| Crystal | Space group | Case | Theory | Remark | Result | observed |
|---|---|---|---|---|---|---|
| ScGa3O6 | R-3, No. 148 | - | G0W0+BSE | - | refractive index at λ = 589 nm from the Bethe–Salpeter equation 1.998 | - |
| K2PoI6 | I4/m, No. 87 | - | MVS | - | calculated VBM–CBM gap 2.51 eV | - |
| BiIn4Sb2Se | I-42m, No. 121 | - | r²SCAN | - | E_form -0.22 eV/atom | - |
| LaBiV2O8 | I-4m2 | - | GGA-PBEsol | - | volume per atom 14.6 Å3/atom | - |
| CaSrPI | R3m, No. 160 | - | HSE12s | - | volume per atom 32.3 Å3/atom | - |
| Sn2Eu3Se2Te3 | R3m, No. 160 | - | MACE-MPA-0 (machine-learned potential) | - | volume per atom 32.2 Å3/atom | - |
| AlWMoTi3 | I4/mmm, No. 139 | - | HSEsol | - | volume per atom 15.6 Å3/atom | - |
| 1T-vanadium disulfide | - | +2.4% uniaxial strain along [11-20] | HSE06+D3(BJ) | - | magnetization M 0.33 μ_B/atom | - |
| NbYS4 | I41/a, No. 88 | - | TM | - | calculated lowest direct band-gap energy E_dir 0.988 eV | - |
| AlZn2AgTe4 | I-42m, No. 121 | - | HSE | - | minimum optical phonon frequency ω_min at the Γ point (imaginary modes negative) 44.80 cm⁻¹ | - |
| tungsten dioxide | Fm-3m, No. 225 | - | GGA-PBEsol | - | volume per atom 9.8 Å3/atom | WO2 (P21/c): volume 11.09 Å³/atom (diffraction) |
| Si2Te | Cmcm, No. 63 | at 2 GPa | LAK | - | density of electronic states g(E) within roughly 0.2 eV on either side of the Fermi level 0.064 states/eV per atom | - |
| Mg2FeH6 | Fm-3m | - | LDA | doubtful | directionally averaged hole effective mass (harmonic mean) 6.806 m0 | - |
| MnBaSO | P21/m, No. 11 | on the lattice of BaCoSO | HSE | doubtful: two programs disagree under PBEsol | largest atomic spin magnetic moment 4.019 μ_B | - |
| SnAlNaTe3Se | P1, No. 1 | - | HSE | doubtful: it includes the strain energy of another functional's geometry | formation energy referenced to the I-4 phases of NaAlSnSe4 and NaAlSnTe4 2.429 meV per atom | - |
| CaBa3Se4 | Cmmm, No. 65 | - | GGA-PBEsol | - | transverse sound velocity vt of the polycrystalline aggregate 2.228 km s⁻¹; elastic-constant Debye temperature TD 230.6 K | - |
| L12 FeNi3 | - | - | PBEsol+DMFT | - | largest long-lived d-shell local moment in the paramagnetic state 2.563 μ_B; largest unscreened (instantaneous) d-shell local moment 2.773 μ_B | - |
| TaAl2C3 | P-3m1, No. 164 | +2% biaxial strain in the (10-10) plane | BEEF-vdW | - | minimum optical phonon frequency ω_min at the Γ point (imaginary modes negative) -48.11 cm⁻¹ | - |
| SnNi | P213, No. 198 | - | BEEF-vdW | - | volume per atom 16.9 Å3/atom | SnNi (P63/mmc): volume 18.18 Å³/atom (diffraction) |
| BaFrF3 | R3c, No. 161 | - | PBE0+SOC | without LO-TO splitting | top zone-centre optical mode 373 cm⁻¹ | - |
| AuRb2Cs2I2Br | Cmmm, No. 65 | - | GGA-PBEsol | doubtful | directionally averaged hole effective mass (harmonic mean) 2.450 m0 | - |
| tetragonal dichromium boride | - | - | RPA@r²SCAN | - | E_form -0.37 eV/atom | - |
| CoBiSe | Pmn21 | - | r²SCAN | - | volume per atom 19.8 Å3/atom | - |
| Bi2Br4ICl | Cm | - | HSE06+D3 | without LO-TO splitting | top zone-centre optical mode 203 cm⁻¹ | - |